Computed values

With HSE06, we obtain for a neutral H interstitial in Mn2O3 in Ia-3 (40-atom cell) a computed largest gap near E_F of 0.332 eV, a computed energy of the lowest unoccupied state relative to the highest occupied state of 0.000 eV, a net magnetic moment of the simulation cell (spin only) of 63 μ_B and a largest on-site spin moment of 3.877 μ_B. In experiments on Mn2O3 (Ia-3), the band gap is 1.4 eV (film, optical absorptance).

With HISS, we obtain for substitutional manganese on the mercury site (Mn(Hg)) in cinnabar-type HgTe (1/12 substitution) a computed largest gap near E_F of 1.489 eV, a computed energy of the lowest unoccupied state relative to the highest occupied state of 1.489 eV, a net magnetic moment of the simulation cell (spin only) of 5 μ_B and a largest on-site spin moment of 4.693 μ_B. In the lab, undoped HgTe (zincblende, F-43m) shows a band gap of 0.0 eV (298 K, zero-gap, direct).

Calculations on Sn substituting for Ag in Ag2CO3 in P21/m (1 in 12) with HSE06 (remark: doubtful: it relaxed to a cell whose proportions differ from the given one's by over 8%) yield a computed largest gap near E_F of 1.711 eV and a computed energy of the lowest unoccupied state relative to the highest occupied state of 0.000 eV. In experiments on undoped Ag2CO3 (monoclinic, P21/m), the band gap is 2.5 eV.

With HSE06, we obtain for substitutional silicon on the gallium site (Si(Ga)) (site 3 of 3) in monoclinic In₂Ga₃Al₂N₇ in Cm (with 16.7% silicon) a computed largest gap near E_F of 2.064 eV and a computed energy of the lowest unoccupied state relative to the highest occupied state of 0.000 eV.

Calculations on a neutral vacant cesium site (Va(Cs)) in tetragonal Cs₂TaOCl₅ in I4mm (36-atom host supercell) with SOGGA11 yield a computed largest gap near E_F of 3.259 eV and a computed energy of the lowest unoccupied state relative to the highest occupied state of 0.000 eV.

With GGA-PBEsol, we obtain for a neutral vacant oxygen site (Va(O)) (next to 1 Ca, 3 O and 3 Rh) in rhombohedral Ca₂Rh₃AgO₈ in R3m (56-atom host supercell) a computed largest gap near E_F of 0.347 eV and a computed energy of the lowest unoccupied state relative to the highest occupied state of 0.172 eV.

With HSE06, we obtain for orthorhombic MgPb₂Sn₂Se₅ in Imm2 a computed largest gap near E_F of 0.403 eV and a computed energy of the lowest unoccupied state relative to the highest occupied state of 0.403 eV.

With r²SCAN+rVV10, we obtain for tetragonal SrCu₂O₂ in I4₁/amd a computed largest gap near E_F of 2.027 eV and a computed energy of the lowest unoccupied state relative to the highest occupied state of 2.027 eV. In experiments on it, the band gap is 3.2 eV (p-type).

Calculations on substitutional scandium on the cadmium site (Sc(Cd)) in zinc-blende CdSe (1/16 substitution) with SG4 yield a computed largest gap near E_F of 0.704 eV and a computed energy of the lowest unoccupied state relative to the highest occupied state of 0.000 eV. In the lab, undoped CdSe (zincblende, F-43m) shows a band gap of 1.7 eV (300 K).

Calculations on a neutral Cu vacancy in LiLa2CuO2S2 in P-4m2 (32-atom cell) with HSE06 yield a computed largest gap near E_F of 3.534 eV and a computed energy of the lowest unoccupied state relative to the highest occupied state of 0.000 eV.

With HSE06, we obtain for cubic Cs₆OTe₂ in Fm3̄m a computed largest gap near E_F of 2.340 eV and a computed energy of the lowest unoccupied state relative to the highest occupied state of 2.340 eV.

With r²SCAN+rVV10, we obtain for substitutional sulfur on the fluorine site (S(F)) in trigonal TlMnAlF₆ in P312 (1/18 substitution) a computed largest gap near E_F of 1.673 eV and a computed energy of the lowest unoccupied state relative to the highest occupied state of 0.905 eV.

With r²SCANh, we obtain for monoclinic HgZn₂SeTe₂ in Pm a computed largest gap near E_F of 1.016 eV and a computed energy of the lowest unoccupied state relative to the highest occupied state of 1.016 eV.

Calculations on substitutional beryllium on the aluminum site (Be(Al)) (site 3 of 4) in orthorhombic Al₄PAs₃ in Pmn2₁ (1/16 substitution) with GGA-PBEsol yield a computed largest gap near E_F of 1.232 eV and a computed energy of the lowest unoccupied state relative to the highest occupied state of 0.000 eV.

Calculations on Sn substituting for Ge in ZnGeO3 in Pnma (1 in 8) with r²SCAN+D3(BJ) yield a computed largest gap near E_F of 2.713 eV and a computed energy of the lowest unoccupied state relative to the highest occupied state of 2.713 eV.

With HSE06+D3(BJ), we obtain for a neutral S vacancy (site 2 of 4) in TiPt3S8 in P-3m1 (48-atom cell) a computed largest gap near E_F of 0.331 eV and a computed energy of the lowest unoccupied state relative to the highest occupied state of 0.331 eV.